Simulation summary

With HSE06 hybrid DFT, we obtain for TlCoGaF6 in C2 a calculated direct band gap of 5.12 eV and a calculated band-gap energy (incl. SOC) of 5.12 eV.
Calculations on MgMn₈O₃₀Si₁₀ in P1, no. 1 with HSE06 hybrid DFT yield a calculated direct band gap of 1.81 eV.
Calculations on BrCl₅K₆ in C2/m, no. 12 with HSE06 hybrid DFT yield a calculated direct band gap of 6.28 eV, a calculated band-gap energy (incl. SOC) of 6.16 eV and a calculated Eg^dir (with SOC) of 6.16 eV.
Calculations on BiO₆Sr₂Y in Pn3̄, no. 201 with r2SCAN meta-GGA yield a calculated direct band gap of 2.91 eV and a calculated band-gap energy (incl. SOC) of 2.94 eV.
With HSE06 hybrid DFT, we obtain for TlY(CO3)2 in C2/c a calculated direct band gap of 5.93 eV, a calculated band-gap energy (incl. SOC) of 5.36 eV and a calculated Eg^dir (with SOC) of 5.57 eV.
With r2SCAN+rVV10, we obtain for C₁₀H₅Ag₂N₃O₄ in Cc, no. 9 a calculated direct band gap of 2.32 eV.
Calculations on BiCu₂GdO₂Se₂ in P4mm, no. 99 with HSE06 hybrid DFT yield a calculated direct band gap of 1.35 eV.
Calculations on BaLaMnO4 in Pnma with HSE06 hybrid DFT yield a calculated direct band gap of 3.43 eV.
Calculations on RbMnAlTe3 in Cmcm with HSE06 hybrid DFT yield a calculated direct band gap of 1.32 eV and a calculated band-gap energy (incl. SOC) of 1.28 eV.
Calculations on Br₈Ge₃Tl₂ in C2/m, no. 12 with HSE06 hybrid DFT yield a calculated direct band gap of 2.99 eV, a calculated band-gap energy (incl. SOC) of 2.80 eV and a calculated Eg^dir (with SOC) of 2.92 eV.
With HSE06 hybrid DFT, we obtain for pyrochlore Hf₂O₇Y₂ a calculated direct band gap of 4.80 eV, a calculated band-gap energy (incl. SOC) of 4.72 eV and a calculated Eg^dir (with SOC) of 4.72 eV.
Calculations on O₄UYb in R3̄m, no. 166 with HSE06 hybrid DFT yield a calculated direct band gap of 2.10 eV.
Calculations on C13H17BrClNO2 in P21 with HSE06 hybrid DFT yield a calculated direct band gap of 5.57 eV and a calculated band-gap energy (incl. SOC) of 5.52 eV.
With HSE06 hybrid DFT, we obtain for CoPO4 in Pca21 a calculated direct band gap of 3.04 eV.
Calculations on rock-salt AgBr in Fm-3m with HSE06 hybrid DFT yield a calculated direct band gap of 3.78 eV and a calculated band-gap energy (incl. SOC) of 1.95 eV. Measurements on it find a band gap of 2.5 eV (powder, UV-vis diffuse reflectance). Measurements on AgBr (phase not stated) find a smallest direct gap of 4.44 eV (4.2 K, exciton peak plus binding energy, optical absorption).
Calculations on Li₄O₅Te in P1̄, no. 2 with GW (G₀W₀@r2SCAN) yield a calculated direct band gap of 6.30 eV, a Z_VBM of 0.79, a Z factor at the conduction band edge of 0.83, a calculated band-gap energy (incl. SOC) of 6.12 eV and a calculated Eg^dir (with SOC) of 6.30 eV.
With HSE06 hybrid DFT, we obtain for MgInCrS4 in Imma a calculated direct band gap of 2.68 eV.
Calculations on C₁₂H₁₄Cl₂N₂O₈ in P1̄, no. 2 with HSE06 hybrid DFT yield a calculated direct band gap of 4.74 eV and a calculated band-gap energy (incl. SOC) of 4.73 eV.
With HSE06 hybrid DFT, we obtain for Ca₂FeO₆W in P1, no. 1 a calculated direct band gap of 2.16 eV and a calculated band-gap energy (incl. SOC) of 2.07 eV.
Calculations on Ca₇CrN₆ in Pbcn, no. 60 with HSE06 hybrid DFT yield a calculated direct band gap of 1.77 eV.
With HSE06 hybrid DFT, we obtain for FeGa₂S₄ in I4̄2m, no. 121 a calculated direct band gap of 2.82 eV.
With HSE06 hybrid DFT, we obtain for CrO₆PaRa₂ in Fm3̄m, no. 225 a calculated direct band gap of 4.66 eV and a calculated band-gap energy (incl. SOC) of 4.54 eV.
Calculations on C₆H₁₆I₂N₂Pt in C2/c, no. 15 with HSE06 hybrid DFT yield a calculated direct band gap of 3.52 eV, a calculated band-gap energy (incl. SOC) of 3.36 eV and a calculated Eg^dir (with SOC) of 3.42 eV.
With r2SCAN meta-GGA, we obtain for O₅PaV in C2/c, no. 15 a calculated direct band gap of 3.22 eV and a calculated band-gap energy (incl. SOC) of 3.05 eV.
With r2SCAN meta-GGA, we obtain for CuF₇Na₃ in Cm, no. 8 a calculated direct band gap of 0.36 eV.
With HSE06 hybrid DFT, we obtain for BaF₁₂Rh₂ in P1̄, no. 2 a calculated direct band gap of 2.03 eV.
With HSE06 hybrid DFT, we obtain for Rb2PuI4Br2 in C2/m a calculated direct band gap of 1.55 eV.
With HSE06 hybrid DFT, we obtain for H₆PtSr₂ in Cmce, no. 64 a calculated direct band gap of 2.11 eV, a calculated band-gap energy (incl. SOC) of 2.01 eV and a calculated Eg^dir (with SOC) of 2.06 eV.
With HSE06 hybrid DFT, we obtain for F₆Fr₂NaRh in Fm3̄m, no. 225 a calculated direct band gap of 4.38 eV, a calculated band-gap energy (incl. SOC) of 4.27 eV and a calculated Eg^dir (with SOC) of 4.27 eV.
Calculations on TlIn2F4 in P1 with r2SCAN meta-GGA yield a calculated direct band gap of 2.07 eV and a calculated band-gap energy (incl. SOC) of 1.69 eV.
Calculations on C₆H₁₆In₂N₂Se₅ in C2/c, no. 15 with HSE06 hybrid DFT yield a calculated direct band gap of 2.87 eV and a calculated band-gap energy (incl. SOC) of 2.78 eV.
Calculations on MoNaRbS₄ in P2₁/m, no. 11 with r2SCAN+rVV10 yield a calculated direct band gap of 1.66 eV.